DFT results

Within r2SCAN, Pt$_2$B in No. 194 is found to have a volume of 12.8 Å³/atom.
Within PBEsol, KIn(TeO3)2 in Pnma is found to have a volume of 15.9 Å³/atom. In experiments on it, the volume is 16.01 Å³/atom (298 K, diffraction).
zinc-blende CdSe in F-43m was studied in BLYP, where its volume equals 31.5 Å³/atom. In experiments on CdSe (P63mc), the volume is 28.05 Å³/atom (diffraction).
Within rVV10, L21 Ru$_2$MnGa is found to have a volume of 13.7 Å³/atom.